formula  symmetry  system  method  remark  result  experiment
AcI$_{3}$  P6$_{3}$/m  -  r2SCAN  without LO-TO splitting  highest Γ-point phonon frequency 110 1/cm  -
K$_{2}$PtC$_{2}$  P$\bar{3}$m1  -  r2SCAN  -  atomic volume 23.8 Å³ per atom  -
GaC$_{2}$N  Pmm2  -  PET-OMat-S (machine-learned potential)  -  atomic volume 8.6 Å³ per atom  -
marcasite-type RuAs$_{2}$  -  uniaxially strained by +0.75% along [010]  PBEsol  -  cell parameter a 5.417 Å; b 6.217 Å; cell length c 2.966 Å; crystallographic density D$_{x}$ 8.341 g cm⁻³; mean NN distance 2.446 Å; minimum first-shell coordination distance d$_{min}$ of Ru 2.446 Å  RuAs2 (Pnnm): a = 5.428, b = 6.183, c = 2.969 Å (diffraction, on the paper's own axes); unstrained RuAs2 (loellingite, Pnnm): density 8.364 g/cm³ (298 K)
Ge  -  -  r2SCAN  without LO-TO splitting  highest Γ-point phonon frequency 299 1/cm  highest zone-centre phonon 300.7 cm⁻¹ (diamond, single crystal, 298 K, Raman scattering)
Pd3Nb2S8  Pbam  -  rev-vdW-DF2  -  theoretical lowest direct band-gap energy E$_{dir}$ 0.920 eV  -
TiNbCN  P4/mmm  -  PBEsol  -  density of states within about 0.2 eV of the Fermi energy 0.374 states/eV per atom; Fermi-surface average of v$_{F}$ 7.269 10⁵ m/s; G$_{VRH}$ 200.1 GPa; Young's modulus (Voigt–Reuss–Hill average) 493.4 GPa; elastic constant C$_{11}$ 556.0 GPa; elastic constant C$_{12}$ 220.2 GPa  TiNbCN (alloy, Fm-3m): Young's modulus 460 GPa (sound velocity)
cubic SrHfO3  Pm-3m  at 3 GPa  rSCAN  doubtful  directionally averaged hole effective mass (harmonic mean) 1.232 m_e  -
Mo4Se3Te5  Pm  -2% biaxial strain in the (001) plane  PBE+D2  -  theoretical lowest direct band-gap energy E$_{dir}$ 0.751 eV  -
purple gold (AuAl$_{2}$)  -  +1% strain along [111], no Poisson relaxation  optB88-vdW  without LO-TO splitting  highest Γ-point phonon frequency 244 1/cm  -
Hf$_{3}$N$_{4}$  I$\bar{4}$3d  -  PBE  -  atomic volume 15.7 Å³ per atom  -
SnSiO$_{4}$  Cmmm  -4.5% biaxial (100) strain at constant perpendicular cell length  MACE-MPA-0 (machine-learned potential)  -  lowest zone-centre optic mode frequency (negative when imaginary) 76.60 1/cm  -